Formula  Space group  System  Functional  Remark  Result  observed
Pt$_2$SnTe$_6$  P$\bar{3}$m1  -0.8% uniaxial strain along [0001]  PBE+D3(BJ)  -  mean transverse strain 0.214 %  -
Ag$_2$CuIn  P3m1  +1.5% biaxial strain in the (0001) plane  rev-vdW-DF2  doubtful: the k-mesh, or the interpolation on it, may be too coarse  density of states within about 0.2 eV of the Fermi level 0.307 states/eV per atom  -
HfO$_8$Ti$_2$Zr  Imm2  -  LAK  doubtful: it includes the strain energy of another functional's geometry  formation energy -3.62 eV per atom  -
cubic InP  F$\bar{4}$3m  +1% biaxial strain in the (001) plane  GFN1-xTB (tight binding)  -  volume 26.9 Å³ per atom  unstrained InP (F-43m): volume 25.27 Å³/atom (diffraction)
wurtzite GaP  -  -  DFT (PBE)  -  volume 21.3 Å³ per atom  GaP (F-43m): volume 20.24 Å³/atom (diffraction)
AlB$_2$N$_3$  C2/m  -  r2SCAN+rVV10  -  volume 10.3 Å³ per atom  -
ordered Hf$_{0.75}$Zr$_{0.25}$O$_2$  P$\bar{4}$2m  +0.5% uniaxial strain along [001]  DFT (PBE)  -  computed smallest direct gap 4.503 eV  -
ordered WGe$_{0.5}$Si$_{1.5}$  Amm2  -2.25% biaxial strain in the (001) plane  DFT (PBEsol)  -  density of states within about 0.2 eV of the Fermi level 0.137 states/eV per atom; energy relative to the unstrained cell 23.38 meV/atom; mean in-plane stress, positive in tension -12.31 GPa  -
tetragonal HfO$_3$Sr  I4/mcm  -2.25% biaxial strain in the (001) plane  HSEsol  -  computed smallest direct gap 5.659 eV  HfO3Sr (Pnma): band gap 6.1 eV (film, spectroscopic ellipsometry)
Na3TaNb2O9  P-3m1  at 15 GPa  PET-OMat-S (machine-learned potential)  -  volume 11.9 Å³ per atom  -
α-Fe  -  -  DFT-LDA  -  density of states within about 0.2 eV of the Fermi level 1.030 states/eV per atom; mean Fermi velocity 3.927 10⁵ m/s; spin polarisation near the Fermi level 43.44 %; largest spin moment on one atom 2.132 μB; shear modulus (Hill average) 117.3 GPa; Young's modulus (Hill average) 305.7 GPa  ordered moment 2.18 μB (for Fe, spin moment, 3d plus 4s, neutron diffraction), shear modulus 82 GPa (α bcc), Young's modulus 200 GPa (α)
ordered Sn$_{0.5}$Ge$_{0.5}$  P6$_3$/mmc  -  DFT (PBEsol)  doubtful: it includes the strain energy of another functional's geometry  energy relative to the I-4m2 structure 48.66 meV/atom  -
CuAu-ordered GaP$_{0.5}$As$_{0.5}$  -  -  PET-OMAD-S+D3(BJ) (machine-learned potential)  -  volume 20.7 Å³ per atom  -
SnTe  Cmcm  -  optB88-vdW  -  volume 34.6 Å³ per atom  SnTe (Fm-3m): volume 31.45 Å³/atom (diffraction)
AlB2-type B$_2$Sc  -  at 6 GPa  r2SCAN meta-GGA  -  volume 9.8 Å³ per atom  B2Sc (P6/mmm) at ambient pressure: volume 10.08 Å³/atom (diffraction)
CdHg5S6  Pm  -0.75% biaxial strain in the (001) plane  r2SCAN meta-GGA  -  computed band gap 0.00 eV  -